We ran PBEsol on tetragonal Al₄N₂AsSb [P-4m2, no. 115] (keeping the Ga₄N₂AsSb lattice) and found that its computed band gap is 0.0 eV.

We ran RS-DDH on wurtzite InP [P63mc] (-2.4% biaxial strain in the (10-10) plane) and found that its computed band gap is 1.4 eV. In experiments on InP (P63mc), the band gap is 1.42 eV (nanostructure, 300 K, photoluminescence).

When orthorhombic F [Fmmm, no. 69] is calculated with r²SCAN+D3(BJ), the computed band gap is 3.0 eV.

We ran r2SCAN on orthorhombic AgCoW₂ [Pmm2, no. 25] (at 6 GPa) and found that its computed band gap is 0.0 eV.

We ran HSE06 on trigonal NiIr₂ [P-3m1, no. 164] ((11-20) in-plane biaxial strain of -1.5%) and found that its computed band gap is 0.0 eV.

When orthorhombic Lu₆AsS₄ [Cmcm, no. 63] is calculated with HSEsol, the computed band gap is 0.0 eV.

We ran Hartree-Fock on monoclinic Ag₄C₄N₄Te₃S [Pm, no. 6] (+4.5% biaxial strain parallel to (001), zero out-of-plane strain) and found that its computed band gap is 8.5 eV.

When NbMo2CrN2 [P4mm] (+3% biaxial strain in the (001) plane) is calculated with HSE06 (remark: doubtful), the computed band gap is 0.0 eV.

We ran rMGGAC on rhombohedral Pb₂Rb₂AsP [R3m, no. 160] and found that its computed band gap is 0.9 eV.

We ran optB88-vdW on orthorhombic PdSe₂ [Pnnm, no. 58] and found that its computed band gap is 0.0 eV. In experiments on PdSe2 (distorted pyrite-type orthorhombic, Pbca), the band gap is 0.4 eV.

When orthorhombic RhAuGeS₄ [Imma, no. 74] (-2.25% biaxial strain parallel to (100), zero out-of-plane strain) is calculated with HSE06, the computed band gap is 1.4 eV.

We ran LDA+U on monoclinic TlH₃Cu₂S₂O₁₀ [C2/m, no. 12] and found that its computed band gap is 0.0 eV.

When trigonal Yb₆O₆SeS₂ [P-31m, no. 162] is calculated with PBEsol (remark: doubtful: two programs disagree under PBEsol; 4f levels left out), the computed band gap is 2.6 eV.

When Y2CoMnO6 [R-3] is calculated with HSEsol, the computed band gap is 0.0 eV.

We ran r2SCAN on TiGaPt10P2 [I4/mmm] and found that its computed band gap is 0.0 eV.

When trigonal Sn₂As₂Te₅ [P-3m1, no. 164] (P-3m1 chemical order, 29% hetero-pairs) is calculated with HSE06, the computed band gap is 0.3 eV.

When Cd5ZnS2Te4 [Cm] (+3% biaxial strain in the (001) plane) is calculated with BEEF-vdW, the computed band gap is 0.5 eV.

When rhombohedral Sb₈Se₉ [R-3m, no. 166] is calculated with HSE06, the computed band gap is 0.0 eV.

When monoclinic AgPd₂Ba₂ [C2/c, no. 15] is calculated with HSE06, the computed band gap is 0.0 eV.

When Ni2Pd2Si [Cmmm] is calculated with MVS, the computed band gap is 0.0 eV.

We ran TASK on NbS2 [C2/m] and found that its computed band gap is 0.0 eV. As measured, NbS2 (P63/mmc) has a band gap of 0 eV (a metal, no gap).

When orthorhombic Fe₃MnC₄ [Pmm2, no. 25] is calculated with HSE06, the computed band gap is 0.0 eV.

We ran r2SCAN on Sr3NiN2O [P4/mmm] (+1.5% biaxial strain in the (001) plane, other dimensions held) and found that its computed band gap is 1.0 eV.

When orthorhombic Mo₄W₃ [Fmm2, no. 42] (uniaxial strain ∥ [001]: +0.8%) is calculated with PBEsol, the computed band gap is 0.0 eV.